Simulation summary

| Compound | Space group | System | expt. | Theory | Remark | Result |
|---|---|---|---|---|---|---|
| Sc6In2CN | P4/mmm | - | - | DFT-HSE06 | - | calculated energy gap 0.0 eV |
| PdInSn4 | P4/mmm | - | - | WC | - | cell volume per atom 26 Å3/atom |
| La4Ni8CuAgSb6 | I-42m | - | - | DFT-PBEsol | - | enthalpy of formation -0.7 eV/atom |
| Hf4N3 | R-3m | biaxially strained by -1.5% in the (0001) plane | - | MACE-MPA-0 (machine-learned potential) | - | strain energy 7.997 meV atom⁻¹; mean in-plane normal stress in the tension-positive convention -6.518 GPa |
| In2Ga2PSb3 | P3m1 | - | - | DFT-PBEsol | - | cell volume per atom 29 Å3/atom |
| AlN | F-43m | at 12 GPa | - | DFT-HSE06 | - | electron band mass 0.36 m_0 |
| AsS3F | Pc | cell parameters taken from PS3F | - | r²SCAN+D3(BJ) | - | electron band mass 0.82 m_0 |
| TiMnO4 | P21/c | biaxially strained by +1% in the (001) plane | - | DFT-PBEsol | doubtful | direction-averaged hole mass m_h (harmonic mean) 1.844 m_0 |
| SnGe4Si7 | P3m1 | - | - | GFN1-xTB (tight binding) | doubtful: the gap is so narrow that the bands may be crossed or inverted | calculated E_g (direct) 0.233 eV |
| FeCSi | C2/m | opposite spins on successive (010) layers | - | TM | - | calculated energy gap 0.0 eV |
| Y3AuIn5 | P-62m | - | - | DFT-HSE06 | - | softest optical mode frequency at q = 0 (negative if unstable) 62.02 cm⁻¹ |
| Be3ZnTe3S | R3m | Cm order with 50% unlike pairs | - | PET-OMAD-S+D3(BJ) (machine-learned potential) | - | total energy with respect to the R3m-ordered phase 0.307 meV atom⁻¹ |
| Na2BeGeP2 | P3m1 | - | - | DFT-r2SCAN | - | electron band mass 0.40 m_0 |
| Ta2MnCuPt12 | I4/mmm | biaxially strained by -1% in the (001) plane | - | DFT-PBEsol | - | density of states N(E) averaged over approximately E_F ± 0.4 eV 0.613 states/eV per atom; spin polarization near the Fermi level 11.91 %; maximum local spin moment 3.831 μB; strain energy 3.155 meV atom⁻¹; mean in-plane normal stress in the tension-positive convention -3.554 GPa |
| TcCl6 | P-31m | - | - | r²SCAN+rVV10+SOC | - | total magnetic moment per atom 0.1 μ_B/atom |
| Al5AsSb4 | I-4 | - | - | DFT-PBEsol | - | calculated E_g (direct) 1.456 eV |
| BaSrCo4P8 | P4/mmm | +3% (001) biaxial strain, out-of-plane dimension fixed | - | DFT-r2SCAN | - | reflectance (589 nm) 45.86 %; real part of the complex refractive index at 589 nm 2.856; extinction coefficient at 589 nm 2.497; real part of the complex refractive index at 193 nm 2.017; extinction coefficient at 193 nm 1.709 |
| Y2SnTe4 | Cm | at 2 GPa | - | TASK | - | calculated E_g (direct) 1.125 eV |
| Ni4Cu5Al3 | P3m1 | - | - | DFT-HSE06 | - | calculated energy gap 0.0 eV |
| Sr6SiGeO2 | P4/mmm | - | - | SevenNet-l3i5 (machine-learned potential) | - | softest optical mode frequency at q = 0 (negative if unstable) 41.44 cm⁻¹ |
| rhombohedral Bi | R-3m | - | volume = 34.99 Å³/atom (4 K, diffraction) | PET-OMAD-S (machine-learned potential) | - | cell volume per atom 34 Å3/atom |
| europium diiodide | Pnma | - | - | MGGAC | - | electron band mass 0.75 m_0 |
| C10H6S2 | P-1 | under 3 GPa | - | rVV10 | without LO-TO splitting | maximum zone-center phonon frequency (no LO-TO splitting) 3198 cm⁻¹ |
| C6H2Cl4 | P21/c | - | - | r²SCAN+D3(BJ) | - | calculated E_g (direct) 3.829 eV |